Simulation summary

Pb3CdSe4 (R-3m) by PET-OMAD-S (machine-learned potential) -> V/N 26.8 Å³ per atom
Rb2ZnSnTe4 (I-42m), uniaxially strained by -0.5% along [001] by PBEsol -> V/N 33.7 Å³ per atom
Sc2GaF9 (P-3m1), uniaxially strained by -1.2% along [0001] by HSE06 -> V/N 15.4 Å³ per atom
Cs2RbRhO6 (Fm-3m), (001) plane strained biaxially by +2% by SevenNet-0 (machine-learned potential) -> V/N 22.0 Å³ per atom
AuSbO2 (R-3m) by r2SCAN+D3(BJ) -> V/N 16.0 Å³ per atom
Mo2CoPtAl8 (R3), (10-10) plane strained biaxially by -3% by r2SCAN -> V/N 14.1 Å³ per atom
Xe (P6_3/mmc) by r2SCAN+D4 -> V/N 62.1 Å³ per atom
C7H6Cl4N2O2 (Cc), external pressure of 2 GPa by LDA -> V/N 11.0 Å³ per atom; vs experiment: C7H6Cl4N2O2 (Cc) at ambient pressure: volume = 13.28 Å³/atom (295 K, diffraction)
SnGe2SiS8 (P-4) by MACE-MPA-0 (machine-learned potential) -> V/N 25.8 Å³ per atom
Ti2Cu3Al (Cmmm) by PBEsol -> V/N 13.6 Å³ per atom
MgCN2 (I-42d) by LDA -> V/N 13.2 Å³ per atom
Mg2CdY3Cu3 (Amm2), (001) plane strained biaxially by -1.5% by HSE06 -> V/N 21.2 Å³ per atom
C16H4F6P2O2 (P-1) by rVV10 -> V/N 11.8 Å³ per atom
Ca2LaPt2PdSn3 (Amm2) by r2SCAN -> V/N 22.7 Å³ per atom
Fe3Ni (Immm), at 4 GPa by EAM (force field) -> V/N 11.0 Å³ per atom
C18H10Te4 (P-1), external pressure of 4.5 GPa by vdW-DF3-opt2 -> V/N 10.5 Å³ per atom